DFT results

MgZrRu2 (Fm-3m) | r2SCAN+rVV10, from the optical spectrum | conduction-electron plasma energy 5.17 eV
AcNi (P6_3/mmc) | PBEsol | ρ_calc 8.67 g/cc | DOS at E_F 1.08 per eV per atom
LiScSe2 (Fd-3m) | r2SCAN+rVV10 | net magnetic moment μ 0.00 μ_B/atom
half-Heusler FeTiTe, temperature: 300 | r2SCAN | lattice contribution to the c-axis thermal conductivity at 300 K from Boltzmann transport theory at the r2SCAN level 25.22 W/m·K
ordered AgI0.75Cl0.25 (Pm-3m) | r2SCAN+rVV10 | E_f -0.34 eV atom⁻¹
antiperovskite Mg3AsN (Pm-3m) | r2SCAN | static dielectric constant 31.0
trirutile MgTa2O6 | r2SCAN, of the electrons alone, at long wavelengths | n 2.165 | optical birefringence 0.098 [observed: refractive index 2.18 (along c, direct focusing in a polarizing microscope)]
antifluorite Rb2O (Fm-3m) | r2SCAN | average electron effective mass 0.37 mₑ
CaBi2Br2 (R-3m) | r2SCAN+rVV10 (remark: or more) | m_h* along the heaviest direction 50 mₑ
RbAgHfTe3 (Cmcm) | r2SCAN+rVV10 | E_f -0.87 eV atom⁻¹
TlLuSi2O7 (C2) | r2SCAN | E_f -2.73 eV atom⁻¹
Sm2MoSiO8 (I-4) | r2SCAN | high-frequency dielectric constant 4.29 | frequency of the lowest-lying optical mode 80 cm⁻¹ | frequency of the highest optical mode at the Γ point (LO–TO splitting included) 942 cm⁻¹ | width of the range with a negative dielectric constant within the 770–1250 cm⁻¹ window 104 cm⁻¹
LiB3 (I4/mcm) | r2SCAN | ε_elec from r2SCAN 6.44
CaAl4O7 (C2/c) | r2SCAN+rVV10 | V/N 12.3 Å^3/atom [observed: volume 12.32 Å³/atom (diffraction)]
TiNiBe4 (P-6m2) | r2SCAN | E_f -0.31 eV atom⁻¹
BeSi2P2 (I4_1/amd) | r2SCAN | net magnetic moment μ 0.00 μ_B/atom
LuCrB4 (Cmmm) | r2SCAN | net magnetic moment μ 0.00 μ_B/atom
In3AsTe2Br2 (P3m1) | r2SCAN+rVV10 | electron DOS mass 0.17 mₑ | lightest principal electron mass 0.10 mₑ | electron effective mass in the heaviest direction 0.59 mₑ | energy separation to the next conduction band at the CBM 0.66 eV | DOS effective mass m_d* for holes 1.79 mₑ | m_h* along the lightest direction 0.64 mₑ
MgRuGe (I4mm) | PBEsol | phonon contribution to the resistivity at T = 300 K along the best-conducting axis 29.19 uOhm cm | electrical resistivity anisotropy ratio (max/min) 1.68 | phonon contribution to the electrical resistivity at 77 K (Ziman formula) 6.47 uOhm cm | phonon-limited (1/ρ)(dρ/dT) at T = 300 K 0.36 % per K | Drude transport lifetime τ_tr at T = 300 K 37.6 fs | PBEsol plasma energy 1.80 eV
ZrTcSb (Pnma) | r2SCAN | ρ_calc 8.77 g/cc | cohesion energy 5.33 eV atom⁻¹ | DOS at E_F 0.196 per eV per atom
NaBa(CO3)F (P-6m2) | r2SCAN, for one domain at 0 K | magnitude of d_33 along [001] 0.0 pC/N
LaPO4 (I4_1/amd), temperature: 300 | Boltzmann equation in PET-OMat, on a structure that the potential relaxed and DFT didn't | direction-averaged lattice thermal conductivity at 300 K from the phonon BTE with a machine-learning interatomic potential 8.32 W/m·K | largest principal value of the lattice thermal conductivity tensor at 300 K (machine learning interatomic potential, phonon BTE) 12.32 W/m·K | smallest eigenvalue of κ_lat (ML potential, phonon BTE, T = 300 K) 6.32 W/m·K | ratio of κ_L along the most conductive direction to that along the least conductive at 300 K (Boltzmann transport, ML interatomic potential) 1.95 | average isotopically pure lattice thermal conductivity at 300 K (BTE, machine-learning potential) 8.35 W/m·K | average phonon linewidth-to-frequency ratio at 300 K from the Boltzmann transport equation with a machine-learned interatomic potential 1.2 % [observed: LaPO4 (P21/c): thermal conductivity 3.61 W/(m K) (polycrystal, 298 K, from thermal diffusivity)]
CdSb8As (R3m) | r2SCAN+rVV10 | mean absorption cross section per unit volume of a small sphere in water at wavelengths from 700 to 1350 nm 2.1 μm² per μm³ | mean absorption cross section per unit volume of a small sphere in water at wavelengths from 400 to 700 nm 8.2 μm² per μm³
InBi (P4/nmm) | r2SCAN | ρ_calc 8.52 g/cc | decomposition energy (negative if stable) 57 meV per atom | DOS at E_F 0.25 per eV per atom